{"compound": "cubic Pd2MnGa", "space_group": "Fm-3m", "system": "at a pressure of 20 GPa", "method": "DFT (PBEsol)", "a [Å]": 5.911, "density ρ [g/cm^3]": 10.86, "mean nearest-neighbour (NN) spacing [Å]": 2.559, "shortest bond length from Mn to its first coordination sphere [Å]": 2.559, "distance from Mn to its farthest first-shell neighbor [Å]": 2.559, "volume change [%]": -8.915, "experiment": "Pd2MnGa (Fm-3m) at ambient pressure: a = 6.164 Å (130 K, powder X-ray diffraction)"}
{"compound": "NbWTe4", "system": "sheet", "method": "r2SCAN meta-GGA", "a [Å]": 3.624, "length of lattice vector b [Å]": 6.271, "mean nearest-neighbour (NN) spacing [Å]": 2.745, "z_max − z_min of the atomic positions [Å]": 3.780, "shortest bond length from Nb to its first coordination sphere [Å]": 2.786, "distance from Nb to its farthest first-shell neighbor [Å]": 2.826}
{"compound": "rhombohedral potassium niobate", "method": "HSE06 hybrid DFT", "a [Å]": 5.671, "lattice constant c [Å]": 6.983, "density ρ [g/cm^3]": 4.611, "mean nearest-neighbour (NN) spacing [Å]": 2.049, "shortest bond length from K to its first coordination sphere [Å]": 2.753, "distance from K to its farthest first-shell neighbor [Å]": 2.941, "experiment": "KNbO3 (Amm2): density = 4.59 g/cm³ (298 K)"}
{"compound": "ZrAu4", "space_group": "I4/m", "system": "-1% biaxial strain in the (001) plane", "method": "r2SCAN meta-GGA", "a [Å]": 6.562, "lattice constant c [Å]": 4.170, "density ρ [g/cm^3]": 16.26, "mean nearest-neighbour (NN) spacing [Å]": 2.902, "shortest bond length from Au to its first coordination sphere [Å]": 2.897, "distance from Au to its farthest first-shell neighbor [Å]": 3.001}
{"compound": "hexagonal SrAuAs", "space_group": "P-6m2", "system": "at a pressure of 1 GPa", "method": "r2SCAN meta-GGA", "a [Å]": 4.465, "lattice constant c [Å]": 12.75, "density ρ [g/cm^3]": 8.136, "mean nearest-neighbour (NN) spacing [Å]": 2.824, "shortest bond length from Sr to its first coordination sphere [Å]": 3.312, "distance from Sr to its farthest first-shell neighbor [Å]": 3.377}
{"compound": "monoclinic Sn2PtS6", "space_group": "C2/m", "system": "under biaxial strain of -0.5% in the (001) plane", "method": "HSE06+D3", "a [Å]": 13.29, "length of lattice vector b [Å]": 3.590, "lattice constant c [Å]": 8.521, "density ρ [g/cm^3]": 5.288, "mean nearest-neighbour (NN) spacing [Å]": 2.448, "shortest bond length from Sn to its first coordination sphere [Å]": 2.535}
{"compound": "monoclinic K2TeBr4I2", "space_group": "C2/m", "system": "under biaxial strain of -1% in the (010) plane", "method": "HSE06 hybrid DFT", "a [Å]": 13.53, "length of lattice vector b [Å]": 7.845, "lattice constant c [Å]": 7.952, "density ρ [g/cm^3]": 3.696, "mean nearest-neighbour (NN) spacing [Å]": 2.918, "shortest bond length from Te to its first coordination sphere [Å]": 2.707}
{"compound": "trigonal Ga3Al3P4N2", "space_group": "P3m1", "method": "HSE06 hybrid DFT", "a [Å]": 3.609, "lattice constant c [Å]": 18.00, "density ρ [g/cm^3]": 3.616, "mean nearest-neighbour (NN) spacing [Å]": 2.152, "shortest bond length from P to its first coordination sphere [Å]": 2.274, "distance from P to its farthest first-shell neighbor [Å]": 2.356}
{"compound": "monoclinic ZrTaSnS6", "space_group": "Cm", "method": "r2SCAN+D3(BJ)", "a [Å]": 13.28, "length of lattice vector b [Å]": 3.558, "lattice constant c [Å]": 8.619, "density ρ [g/cm^3]": 4.907, "mean nearest-neighbour (NN) spacing [Å]": 2.497, "conventional unit cell angle β [°]": 104.2}
{"compound": "SbPOCl8", "space_group": "Pnma", "method": "r2SCAN+D3(BJ)", "a [Å]": 16.29, "length of lattice vector b [Å]": 7.982, "lattice constant c [Å]": 8.843, "density ρ [g/cm^3]": 2.612, "mean nearest-neighbour (NN) spacing [Å]": 2.077, "shortest bond length from Sb to its first coordination sphere [Å]": 2.172, "experiment": "a = 16.42, b = 8.06, c = 8.93 Å (diffraction, on the paper's own axes)"}
{"compound": "Ca3Cu3Ga6Sn2Si", "space_group": "C2", "system": "at 6 GPa", "method": "r2SCAN meta-GGA", "a [Å]": 5.780, "length of lattice vector b [Å]": 10.73, "lattice constant c [Å]": 9.229, "density ρ [g/cm^3]": 6.063, "mean nearest-neighbour (NN) spacing [Å]": 2.580, "shortest bond length from Ga to its first coordination sphere [Å]": 2.391}
{"compound": "monoclinic Ge3SnC4", "space_group": "Pm", "method": "r2SCAN meta-GGA", "a [Å]": 4.760, "length of lattice vector b [Å]": 2.923, "lattice constant c [Å]": 8.185, "density ρ [g/cm^3]": 5.625, "mean nearest-neighbour (NN) spacing [Å]": 1.821, "conventional unit cell angle β [°]": 94.33}
{"compound": "rhombohedral B5AlN4P2", "space_group": "R3", "system": "under biaxial strain of +1% in the (0001) plane", "method": "HSE06 hybrid DFT", "a [Å]": 4.983, "lattice constant c [Å]": 15.02, "density ρ [g/cm^3]": 3.069, "mean nearest-neighbour (NN) spacing [Å]": 1.634, "shortest bond length from B to its first coordination sphere [Å]": 1.481, "distance from B to its farthest first-shell neighbor [Å]": 1.691}
{"compound": "orthorhombic Ti2Ta3Nb3", "space_group": "Immm", "method": "r2SCAN meta-GGA", "a [Å]": 3.323, "length of lattice vector b [Å]": 4.573, "lattice constant c [Å]": 18.77, "density ρ [g/cm^3]": 10.68, "mean nearest-neighbour (NN) spacing [Å]": 2.810}
{"compound": "rhombohedral Pb4Sn3Te7", "space_group": "R3m", "method": "r2SCAN meta-GGA", "a [Å]": 4.571, "lattice constant c [Å]": 78.48, "density ρ [g/cm^3]": 7.290, "mean nearest-neighbour (NN) spacing [Å]": 3.222, "shortest bond length from Pb to its first coordination sphere [Å]": 3.254, "distance from Pb to its farthest first-shell neighbor [Å]": 3.269}
{"compound": "orthorhombic RbLi2BrCl2", "space_group": "Immm", "system": "uniaxial strain ∥ [010]: -0.8%", "method": "HSE06 hybrid DFT", "a [Å]": 4.253, "length of lattice vector b [Å]": 5.366, "lattice constant c [Å]": 13.04, "density ρ [g/cm^3]": 2.792, "mean nearest-neighbour (NN) spacing [Å]": 2.616, "shortest bond length from Rb to its first coordination sphere [Å]": 3.424}